DFT results

CdFeTe2 [P-4m2], +1% biaxial strain in the (001) plane
functional: MACE-MPA-0 (machine-learned potential)
average volume per atom: 32.6 Å3/atom

monoclinic Co2Cs4K2O5 [C2/m]
functional: PBE+U
average volume per atom: 23.9 Å3/atom

cubic O3SrZr
functional: r2SCAN meta-GGA
average volume per atom: 14.3 Å3/atom
experimental value: O3SrZr (Pnma): volume 13.79 Å³/atom (diffraction)

tetragonal Al2LaO6Y [I-42m], +1% equibiaxial strain in (100)
functional: DFT (PBEsol)
average volume per atom: 10.6 Å3/atom

orthorhombic Ag2Br3Cl3Cs2 [Fmm2]
functional: PET-OMAD-S (machine-learned potential)
average volume per atom: 29.1 Å3/atom

rhombohedral C5Ta3W2 [R-3m]
functional: PET-OMat-S (machine-learned potential)
average volume per atom: 10.9 Å3/atom

tetragonal CO2 [P42/mnm], at 4.5 GPa
functional: DFT (PBE)
average volume per atom: 8.7 Å3/atom
experimental value: CO2 (Pa-3) at ambient pressure: volume 14.82 Å³/atom (150 K, diffraction)

monoclinic C5Nb6
functional: DFT (PBEsol)
average volume per atom: 11.9 Å3/atom
experimental value: volume 12.00 Å³/atom (diffraction)

hexagonal BaHScSi [P-6m2]
functional: DFT (PBE)
average volume per atom: 22.7 Å3/atom

Na3ScI6 [Fm-3m]
functional: DFT (PBE)
average volume per atom: 42.5 Å3/atom

orthorhombic ordered Sn0.25Ge0.75O2 [Cmmm], -3% strain applied along the [001] axis
functional: DFT (PBE)
average volume per atom: 10.4 Å3/atom

GeSi2O6 [C2], -1% biaxial strain in the (001) plane
functional: DFT (PBEsol)
average volume per atom: 12.9 Å3/atom